Simulation summary

TiNbCo4Al2 (P-4m2) | PET-OMat-S (machine-learned potential) | C44 73.69 GPa
ZrNbTi2O8 (C222, orthorhombic), (010)-plane biaxial strain: +0.8% | PBE | V/N 12.9 A^3/atom
AgBr (Cmcm, orthorhombic), keeping the InBr lattice | r2SCAN (remark: doubtful) | hole effective mass m_h* harmonically averaged over directions 1.296 m0 [measured: unstrained AgBr (Fm-3m): hole mass 1.71 m_e (single crystal, polaron mass; one of two values from band anisotropy, cyclotron resonance)]
ordered Si0.5Ge2.5P4 (Pm, monoclinic) | PBE | ρ_calc 3.256 g/cm³ | mean distance to the closest neighbouring atom 2.328 Å | a-axis length 9.883 Å | b-axis length 3.800 Å | lattice parameter c 9.948 Å | angle between the a and c axes of the conventional cell 119.3 degrees
CoFe (Cmmm, orthorhombic), +1% uniaxial deformation along [001] | PBE | near-Fermi-level density of states (DOS, window half-width ≈ 0.2 eV) 0.862 states/eV per atom | Fermi-surface average of v_F 3.597 10⁵ m/s | spin polarization ratio near the Fermi energy -61.06 % | largest atomic spin magnetic moment 2.530 μB [measured: unstrained CoFe (ordered CsCl type, Pm-3m): ordered moment 3.05 μB (for Fe, approximate)]
NaI (Fm-3m, cubic) | r2SCAN+D3(BJ)-ATM | V/N 32.8 A^3/atom [measured: volume 33.90 Å³/atom (diffraction)]
InAl2P2Sb (P3m1, trigonal) | PET-MAD-S 1.6 (machine-learned potential) | lowest ω_opt(Γ) (< 0 if imaginary) 42.53 1/cm
HfZrS4, sheet, +2.4% uniaxial strain along a shortest lattice vector | PBE | resulting in-plane strain in the transverse direction -0.462 %
ordered Sn0.5Si0.5O2 (Pmn21, orthorhombic) | r2SCAN | enthalpy of formation -2.26 eV atom⁻¹
ordered Hf0.5Ti0.5O2 (P-4m2, tetragonal) | LDA (remark: doubtful) | conduction-band effective mass 0.96 m0
ordered Mg0.375Zn0.625S0.5Se0.5 (Pm, monoclinic), +0.75% uniaxial deformation along [010] | PBEsol | hole effective mass m_h* harmonically averaged over directions 0.391 m0 | strain energy 0.227 meV/atom | axial stress under uniaxial loading (tensile positive) 0.500 GPa
TaO2H (P4/mmm, tetragonal), keeping the TaO2F lattice | PBE (remark: doubtful) | hole effective mass m_h* harmonically averaged over directions 1.827 m0
Co3PdB2 (Fmm2, orthorhombic), ferromagnetic | r2SCAN | total magnetic moment per atom 0.71 Bohr magnetons per atom
TmMg (Pm-3m) | PBE (remark: doubtful: the average over energy may be far from the value at the Fermi level itself, and can even change the other way) | near-Fermi-level density of states (DOS, window half-width ≈ 0.2 eV) 4.133 states/eV per atom | Fermi-surface average of v_F 0.952 10⁵ m/s | spin polarization ratio near the Fermi energy -79.78 %
ordered W0.2Mo0.8 (Fmmm, orthorhombic), (001)-plane biaxial strain: +2% | LDA | near-Fermi-level density of states (DOS, window half-width ≈ 0.2 eV) 0.625 states/eV per atom
BaSi (Cmcm), on the lattice of BaGe | AM05 (remark: doubtful) | Fermi-surface average of v_F 2.969 10⁵ m/s
SnBiInSe4, ultrathin sheet | SCAN | computed lowest direct bandgap 1.166 eV
PdCuSn2 (P-3m1, trigonal) | PBEsol | V/N 19.0 A^3/atom
Mo5B2Si (I4/mcm), at 2.5 GPa | r2SCAN | computed E_gap 0.00 eV [measured: Mo5B2Si (I4/mcm) at ambient pressure: band gap 0 eV (a metal, no gap)]
Fe (I4/mmm, tetragonal), (001)-plane biaxial strain: +2.4% | MACE-MPA-0 (machine-learned potential) | max. Γ phonon freq. (computed cell) 110.5 1/cm
VZrSe4, ultrathin sheet | revPBE | total magnetic moment per atom 0.19 Bohr magnetons per atom
RuNi2Cu (R3m) | MACE-MPA-0 (machine-learned potential) | enthalpy of formation 0.15 eV atom⁻¹
LiWO3 (R-3c, rhombohedral) | PBE | computed E_gap 0.00 eV
ordered Zr0.8Hf0.2N (R-3m, rhombohedral) | SCAN | near-Fermi-level density of states (DOS, window half-width ≈ 0.2 eV) 0.315 states/eV per atom
VSSe, ultrathin sheet, ε_biax = -0.5% in plane | LDA (remark: doubtful) | work function φ 5.47 eV
CdSn2GeO4 (Cm, monoclinic) | r2SCAN (remark: doubtful) | hole effective mass m_h* harmonically averaged over directions 1.659 m0
BaSrPb2O6 (P4/mmm) | MACE-MPA-0 (machine-learned potential) | enthalpy of formation -1.80 eV atom⁻¹
ordered Y3Sc0.5In0.5N4 (C2/m, monoclinic), +2.4% uniaxial deformation along [001] | r2SCAN | strain energy 6.742 meV/atom | axial stress under uniaxial loading (tensile positive) 6.434 GPa
zinc blende HgSe | LDA | mean distance to the closest neighbouring atom 2.629 Å | a-axis length 6.072 Å | ⟨d⟩ from the Se site to its 4 NNs 2.629 Å [measured: a = 6.084 Å (zincblende, 298 K)]
Pt2In3 (P-3m1, trigonal) | PBE | enthalpy of formation -0.47 eV atom⁻¹
NbWSe4, ultrathin sheet | r2SCAN (remark: doubtful: it includes the strain energy of another functional's geometry) | enthalpy of formation -0.77 eV atom⁻¹
KLaTi2O6 (Amm2, orthorhombic), (001)-plane biaxial strain: +0.5% | RPBE | V/N 12.9 A^3/atom